Computed values

Formula	Space group	Case	Method	Result	measured
AgSrSeH	P4/nmm, tetragonal	-	PBE	elastic stiffness coefficient c33 49.15 GPa; elastic stiffness coefficient c44 28.57 GPa; Poisson's ratio from the Hill-averaged bulk and shear moduli 0.269; longitudinal sound velocity v_l (polycrystalline) 3.668 km/s; transverse elastic wave velocity in the polycrystal 2.062 km/s; θ_D from elastic constants 250.7 K	-
GeSn2N4	I-42d, tetragonal	-	PBE	elastic stiffness coefficient c33 140.5 GPa; elastic stiffness coefficient c44 90.45 GPa; Poisson's ratio from the Hill-averaged bulk and shear moduli 0.250; H_V (empirical estimate) 7.729 GPa	-
MgCdZnO3	P3m1	-	r2SCAN	elastic stiffness coefficient c33 189.5 GPa; elastic stiffness coefficient c44 19.54 GPa; Poisson's ratio from the Hill-averaged bulk and shear moduli 0.394; longitudinal sound velocity v_l (polycrystalline) 5.513 km/s; transverse elastic wave velocity in the polycrystal 2.307 km/s; θ_D from elastic constants 328.5 K	-
hexagonal Li3Sb	P63/mmc	-	PBEsol	elastic stiffness coefficient c33 76.52 GPa; elastic stiffness coefficient c44 16.35 GPa	-
MgSr2BaGe2O8	P-3m1, trigonal	-	r2SCAN	elastic stiffness coefficient c33 269.4 GPa; elastic stiffness coefficient c44 51.92 GPa; Poisson's ratio from the Hill-averaged bulk and shear moduli 0.247; longitudinal sound velocity v_l (polycrystalline) 5.921 km/s; transverse elastic wave velocity in the polycrystal 3.432 km/s; θ_D from elastic constants 471.6 K	-
W4SeTe7	P3m1, trigonal	-	rVV10	elastic stiffness coefficient c33 51.73 GPa; elastic stiffness coefficient c44 16.57 GPa; Poisson's ratio from the Hill-averaged bulk and shear moduli 0.216; direction-averaged hole mass m_h (harmonic mean) 1.210 m_0	-
Ga2TeSe	P3m1, trigonal	-	PBEsol+D3	elastic stiffness coefficient c33 33.92 GPa; elastic stiffness coefficient c44 11.83 GPa	-
InGaAl2O6	R3	-	PBE+D3(BJ)	elastic stiffness coefficient c33 308.9 GPa; elastic stiffness coefficient c44 96.37 GPa; Poisson's ratio from the Hill-averaged bulk and shear moduli 0.267; longitudinal sound velocity v_l (polycrystalline) 7.747 km/s; transverse elastic wave velocity in the polycrystal 4.367 km/s; θ_D from elastic constants 674.4 K	-
Nb2LiCsO6	P4/mmm, tetragonal	-	PBEsol	elastic stiffness coefficient c33 387.2 GPa; elastic stiffness coefficient c44 77.70 GPa; Poisson's ratio from the Hill-averaged bulk and shear moduli 0.269; longitudinal sound velocity v_l (polycrystalline) 7.707 km/s; transverse elastic wave velocity in the polycrystal 4.335 km/s; θ_D from elastic constants 611.9 K	-
CdCsIBr2	P4/mmm, tetragonal	-	PBE	elastic stiffness coefficient c33 38.18 GPa; elastic stiffness coefficient c44 8.05 GPa; Poisson's ratio from the Hill-averaged bulk and shear moduli 0.298; longitudinal sound velocity v_l (polycrystalline) 2.786 km/s; transverse elastic wave velocity in the polycrystal 1.495 km/s; θ_D from elastic constants 147.3 K	-
PtSnS4	P3m1, trigonal	-	PBE+D3(BJ)	elastic stiffness coefficient c33 32.48 GPa; elastic stiffness coefficient c44 12.50 GPa; Poisson's ratio from the Hill-averaged bulk and shear moduli 0.245	-
NbCaO2S	P4/mmm, tetragonal	-	LDA	elastic stiffness coefficient c33 240.7 GPa; elastic stiffness coefficient c44 17.75 GPa; Poisson's ratio from the Hill-averaged bulk and shear moduli 0.331	-
Ga2In2Se3Te	P3m1, trigonal	-	PBE+D3(BJ)	elastic stiffness coefficient c33 34.20 GPa; elastic stiffness coefficient c44 10.56 GPa	-
LaIn2N3	P-3m1	-	PBEsol	elastic stiffness coefficient c33 262.8 GPa; elastic stiffness coefficient c44 62.45 GPa	-
Ga2AlN3	P3m1, trigonal	-	LDA	elastic stiffness coefficient c33 401.8 GPa; elastic stiffness coefficient c44 101.0 GPa	-
In2SeS	P-3m1	-	PBE+D3(BJ)	elastic stiffness coefficient c33 37.47 GPa; elastic stiffness coefficient c44 9.39 GPa; Poisson's ratio from the Hill-averaged bulk and shear moduli 0.274	-
Se	P3121	-	LDA	elastic stiffness coefficient c33 119.2 GPa; elastic stiffness coefficient c44 48.31 GPa; Poisson's ratio from the Hill-averaged bulk and shear moduli 0.234; longitudinal sound velocity v_l (polycrystalline) 3.583 km/s; transverse elastic wave velocity in the polycrystal 2.112 km/s; θ_D from elastic constants 245.4 K	C33 83.6 GPa (single crystal), C44 18.3 GPa (single crystal), Poisson's ratio 0.27, longitudinal speed of sound 3350 m/s (293 K), Debye temperature 150 K (hexagonal, determined at low temperature); Se (amorphous): transverse speed of sound 0.96 km/s (290 K)
YScN2	P4/mmm, tetragonal	-	RPBE	elastic stiffness coefficient c33 327.9 GPa; elastic stiffness coefficient c44 137.9 GPa	-
WC-type NbN	P-6m2, hexagonal	-	PBE	elastic stiffness coefficient c33 764.9 GPa; elastic stiffness coefficient c44 215.0 GPa; Poisson's ratio from the Hill-averaged bulk and shear moduli 0.223; longitudinal sound velocity v_l (polycrystalline) 8.600 km/s; transverse elastic wave velocity in the polycrystal 5.136 km/s; θ_D from elastic constants 762.6 K	NbN (hexagonal epsilon-NbN, P63/mmc): Poisson's ratio 0.272 (ceramic, 300 K, ultrasonic interferometry), longitudinal speed of sound 8.77 km/s (ceramic, 300 K, ultrasonic interferometry), transverse speed of sound 4.91 km/s (ceramic, 300 K, ultrasonic interferometry), Debye temperature 738 K (ceramic, 300 K, from elastic constants, ultrasonic interferometry)
TiSiC2	P3m1, trigonal	-	r2SCAN	elastic stiffness coefficient c33 380.4 GPa; elastic stiffness coefficient c44 49.82 GPa; Poisson's ratio from the Hill-averaged bulk and shear moduli 0.304; longitudinal sound velocity v_l (polycrystalline) 9.310 km/s; transverse elastic wave velocity in the polycrystal 4.939 km/s; θ_D from elastic constants 724.0 K	-
SnO	P4/nmm	on the lattice of PbO	rev-vdW-DF2	elastic stiffness coefficient c33 11.48 GPa; elastic stiffness coefficient c44 14.33 GPa; Poisson's ratio from the Hill-averaged bulk and shear moduli 0.129	-
Al2GaInP4	P-4m2, tetragonal	-	PBE	elastic stiffness coefficient c33 113.8 GPa; elastic stiffness coefficient c44 54.56 GPa; Poisson's ratio from the Hill-averaged bulk and shear moduli 0.260; H_V (empirical estimate) 6.485 GPa; longitudinal sound velocity v_l (polycrystalline) 6.238 km/s; transverse elastic wave velocity in the polycrystal 3.555 km/s	-
Sc4BaSi3	P4/mmm, tetragonal	-	PBE	elastic stiffness coefficient c33 74.90 GPa; elastic stiffness coefficient c44 39.47 GPa; Poisson's ratio from the Hill-averaged bulk and shear moduli 0.240; longitudinal sound velocity v_l (polycrystalline) 5.589 km/s; transverse elastic wave velocity in the polycrystal 3.268 km/s; θ_D from elastic constants 374.9 K	-
MoOSe	P4/nmm, tetragonal	-	PBE	elastic stiffness coefficient c33 14.31 GPa; elastic stiffness coefficient c44 0.32 GPa; Poisson's ratio from the Hill-averaged bulk and shear moduli 0.342	-
Ga2SeS	P63mc, hexagonal	-	PBE+D3(BJ)	elastic stiffness coefficient c33 38.33 GPa; elastic stiffness coefficient c44 9.61 GPa; Poisson's ratio from the Hill-averaged bulk and shear moduli 0.240	-
hexagonal K3Sb	-	-	LDA	elastic stiffness coefficient c33 35.41 GPa; elastic stiffness coefficient c44 5.81 GPa; Poisson's ratio from the Hill-averaged bulk and shear moduli 0.282; longitudinal sound velocity v_l (polycrystalline) 3.322 km/s; transverse elastic wave velocity in the polycrystal 1.830 km/s; θ_D from elastic constants 179.5 K	-
Ba3BPO3	P63/mmc, hexagonal	-	PBEsol	elastic stiffness coefficient c33 59.33 GPa; elastic stiffness coefficient c44 24.15 GPa; Poisson's ratio from the Hill-averaged bulk and shear moduli 0.248; longitudinal sound velocity v_l (polycrystalline) 4.304 km/s; transverse elastic wave velocity in the polycrystal 2.492 km/s; θ_D from elastic constants 295.6 K	-
NbAl	P4/mmm, tetragonal	on the lattice of AlMn	PBE	elastic stiffness coefficient c33 418.0 GPa; elastic stiffness coefficient c44 217.5 GPa; Poisson's ratio from the Hill-averaged bulk and shear moduli 0.367; longitudinal sound velocity v_l (polycrystalline) 7.855 km/s; transverse elastic wave velocity in the polycrystal 3.597 km/s; θ_D from elastic constants 510.4 K	-
LuSc2LaO6	R3, rhombohedral	-	PBEsol	elastic stiffness coefficient c33 182.9 GPa; elastic stiffness coefficient c44 71.18 GPa	-
AlScN2	P4/mmm, tetragonal	-	PBEsol	elastic stiffness coefficient c33 404.8 GPa; elastic stiffness coefficient c44 202.2 GPa	-
hexagonal CdTe	-	-	PBE	elastic stiffness coefficient c33 63.47 GPa; elastic stiffness coefficient c44 11.32 GPa; Poisson's ratio from the Hill-averaged bulk and shear moduli 0.333; longitudinal sound velocity v_l (polycrystalline) 3.104 km/s; transverse elastic wave velocity in the polycrystal 1.553 km/s; θ_D from elastic constants 157.2 K	CdTe (F-43m): longitudinal speed of sound 3.08 km/s; CdTe (sphalerite, F-43m): Debye temperature 163 K (0 K); CdTe (zincblende, F-43m): Poisson's ratio 0.41, transverse speed of sound 1.7 km/s (300 K)
ZnCdSe2	P-4m2, tetragonal	-	PBE	elastic stiffness coefficient c33 73.46 GPa; elastic stiffness coefficient c44 27.73 GPa; Poisson's ratio from the Hill-averaged bulk and shear moduli 0.340; longitudinal sound velocity v_l (polycrystalline) 3.964 km/s; transverse elastic wave velocity in the polycrystal 1.951 km/s; θ_D from elastic constants 217.6 K	-